First-principles data

- ordered Mg<sub>0.25</sub>Hg<sub>0.25</sub>Zn<sub>0.5</sub>O (P3m1): DFT-PBE theoretical band gap 0.00 eV
- Zr2Ag (I4/mmm): DFT-PBE D(E) averaged from about 0.2 eV below to about 0.2 eV above E<sub>F</sub> 0.624 states/eV per atom, ⟨v<sub>F</sub>⟩ 4.074 10⁵ m/s
- BN (Fmm2): rev-vdW-DF2 (remark: without LO-TO splitting) highest Γ-point phonon frequency 1342 cm-1; vs expt.: BN (hexagonal layered (h-BN), P63/mmc): highest zone-centre phonon = 1365 cm⁻¹ (powder, Raman spectroscopy)
- Pd3Fe (Pm-3m), on the lattice of Ni3Fe: MACE-MPA-0 (machine-learned potential) min. optical phonon freq. at Γ (imag. as negative) 230.8 cm-1